r²SCAN predicts that a (100) slab of Fe2AlB2 MAB phase (film thickness 7.2 Å) has a magnetic moment of 0.7 μB per atom. WC gives NiFe [R-3m] a magnetic moment of 1.6 μB per atom. As measured, Fe0.5Ni0.5 (alloy, Fm-3m) has a saturation moment per atom of 1.69 μB (experimental value quoted from Swartzendruber et al.). RPBE gives fcc Co a magnetic moment of 1.6 μB per atom. When Co (Fm-3m) is measured, the saturation moment per atom is 1.7 μB (fcc, bulk phase value). GGA-PBEsol predicts that a (0001) slab of trigonal Co2 Fe1 [P-3m1] (film thickness 6.2 Å) has a magnetic moment of 2.0 μB per atom. GGA-PBE gives a (100) slab of monoclinic Co1 Cu1 [C2/m] (film thickness 8.2 Å) a magnetic moment of 0.8 μB per atom. GGA-PBE predicts that a 2D sheet of ordered CoI0.5Cl1.5 has a magnetic moment of 1.0 μB per atom. GGA-PBE gives a thin film exposing the (001) face of Mn1 O1 (≈11 Å thick, Mn → Cu substitution at the outermost Mn sites) a magnetic moment of 1.3 μB per atom. GGA-PBE predicts that the (001) surface of γ-LiFeO2 [I41/amd] (6.3 Å film) (remark: not the ground state) has a magnetic moment of 1.0 μB per atom. rev-vdW-DF2 predicts that a (010) slab of B27 FeB (film thickness 8.8 Å) has a magnetic moment of 0.6 μB per atom. GGA-PBEsol gives hexagonal Mn3 Sn1 [P63/mmc] a magnetic moment of 1.2 μB per atom. GGA-PBE gives rhombohedral Bi2 Cu1 K1 O6 [R32] a magnetic moment of 0.0 μB per atom. GGA-PBE predicts that hexagonal Cr3 Se1 Te2 [P-6m2] has a magnetic moment of 2.0 μB per atom. r²SCAN gives a thin film exposing the (0001) face of Ir2 Ni1 (approx. thickness: 13 Å, orientation: {111} (parent cubic basis), substitution: Pd for outermost Ir) a magnetic moment of 0.4 μB per atom. PW91 predicts that a thin film exposing the (11-20) face of Co1 Ni1 Pd1 (≈8 Å thick, Pd → In substitution at the outermost Pd sites) has a magnetic moment of 0.8 μB per atom. rev-vdW-DF2 gives a 2D sheet of CdI2-type FeBr2 [P-3m1] (3-layer slab) a magnetic moment of 1.3 μB per atom. GGA-PBEsol predicts that a (110) slab of L10 FePt [P4/mmm] (film thickness 5.7 Å) has a magnetic moment of 1.7 μB per atom. GGA-PBEsol gives tetragonal Ni1 Sn1 Te4 Tl2 [I-42m] a magnetic moment of 0.1 μB per atom. GGA-PBE predicts that monoclinic Ni3 Pd2 [C2/m] has a magnetic moment of 0.5 μB per atom. GGA-PBE predicts that a (0001) film of RuIr (about 9 Å thick ({0001} on the underlying hexagonal axes), with Co for the outermost Ir) has a magnetic moment of 0.8 μB per atom. GGA-PBEsol gives a (010) slab of orthorhombic Co2 Rh1 [Immm] (film thickness 5.4 Å) a magnetic moment of 1.6 μB per atom. GGA-PBEsol gives a (10-10) slab of hexagonal Fe1 Pd1 [P63/mmc] (film thickness 4.6 Å) a magnetic moment of 1.7 μB per atom. r²SCAN predicts that the (110) surface of Fe2CoNi2 [I4/mmm] (7.0 Å film) has a magnetic moment of 1.8 μB per atom. LDA predicts that a (010) slab of monoclinic ordered Co2Si0.5Ge0.5 [P21/m] (film thickness 5.6 Å) has a magnetic moment of 0.6 μB per atom. LDA predicts that MnFeNi2 [I-4m2] has a magnetic moment of 1.9 μB per atom.